Computed values

We ran r²SCAN on TaW2N3 (P4/mmm) and found that its volume is 11.8 Å^3/atom.
When ordered Si0.625Ge0.375 (Cm) is calculated with Tersoff (force field), the volume is 21.0 Å^3/atom.
When C (Fd-3m) (+2.4% uniaxial strain along [111]) is calculated with GFN1-xTB (tight binding), the volume is 5.7 Å^3/atom. As measured, unstrained C (Fd-3m) has a volume of 5.67 Å³/atom (293 K, diffraction).
When PtMoNb2 (Fm-3m) is calculated with PBEsol, the volume is 16.3 Å^3/atom.
We ran PBEsol on Zn2FeZr3 (P4/mmm) and found that its volume is 17.0 Å^3/atom.
When Ga2Ag2Ir2TiHf (P-4m2) is calculated with HSE06, the volume is 15.9 Å^3/atom.
We ran PET-OMat-S (machine-learned potential) on CuYSi (Cmcm) and found that its volume is 18.5 Å^3/atom. In experiments on CuYSi (P63/mmc), the volume is 18.49 Å³/atom (diffraction).
We ran PBEsol+D3 on Mg2LiKAs2 (P4mm) and found that its volume is 23.8 Å^3/atom.
We ran BEEF-vdW on rock-salt SnSe (+2.4% uniaxial strain along [110]) and found that its volume is 29.0 Å^3/atom. In the lab, unstrained SnSe (Fm-3m) shows a volume of 27.27 Å³/atom (diffraction).
We ran SevenNet-l3i5 (machine-learned potential) on Cd5S3Se2 (I-4m2) (+2% uniaxial strain along [001]) and found that its volume is 27.7 Å^3/atom.
We ran r2SCAN-L on Na2K3RbAs2 (P3m1) and found that its volume is 33.2 Å^3/atom.
When Sn4SSe2Te (P2/m) is calculated with LDA, the volume is 26.3 Å^3/atom.
When TaSi2C3 (P3m1) is calculated with AM05, the volume is 11.6 Å^3/atom.
We ran r2SCAN+SOC on V2TaN3 (P31m) and found that its volume is 11.4 Å^3/atom.
We ran SCAN+rVV10 on S (Cmcm) (at 4 GPa) and found that its volume is 20.4 Å^3/atom. In the lab, S (Fddd) at ambient pressure shows a volume of 25.52 Å³/atom (diffraction).
We ran r²SCAN on SrAl2C2 (P-3m1) (-0.5% biaxial strain in the (0001) plane) and found that its volume is 14.0 Å^3/atom.